| compound | symmetry | case | method | remark | result | experiment |
|---|---|---|---|---|---|---|
| IrRh2Co5 | C2221, No. 20 | - | PET-OMat-S (machine-learned potential) | - | ΔEf 0.05 eV atom⁻¹ | - |
| vacancy-ordered double perovskite Rb2ZrCl6 | - | neutral point defect V_{Rb}, cell size N_atoms = 36 | HSE06 | doubtful | total magnetic moment per cell 1 μB | - |
| SrFeO6I | P312, No. 149 | point defect Cl_{I}, 1 of 6 replaced | HISS | not the ground state | calculated widest gap in the density of states around EF 3.734 eV; calculated HOMO-LUMO energy gap ΔEHL 3.734 eV; total magnetic moment per cell 30 μB; largest local magnetic moment (spin contribution) 4.233 μB | - |
| Tl2O | R-3m | neutral Tl vacancy (site 1 of 2), 24-atom cell, O-rich | SevenNet-0 (machine-learned potential) | doubtful: it includes the strain energy of another functional's geometry | formation enthalpy -0.36 eV | - |
| Hf10Ga6N | P-31m, No. 162 | - | r2SCAN | - | volume per atom 18.2 Å³ per atom | - |
| YAgSSe | R-3m, No. 166 | - | PBEsol | - | bulk modulus B0 71 GPa | - |
| SrNbNO2 | I4cm | (100) surface, 11.1 Å film | HSE06 | - | calculated direct gap Eg,dir 3.146 eV | bulk SrNbNO2 (perovskite, I4/mcm): band gap 1.8 eV (powder, UV-vis diffuse reflectance spectroscopy) |
| Ba5Sb4 | Cmce, No. 64 | (001) surface plane, film thickness 18.0 Å | PBEsol | - | E_vac − E_CBM 1.96 eV | - |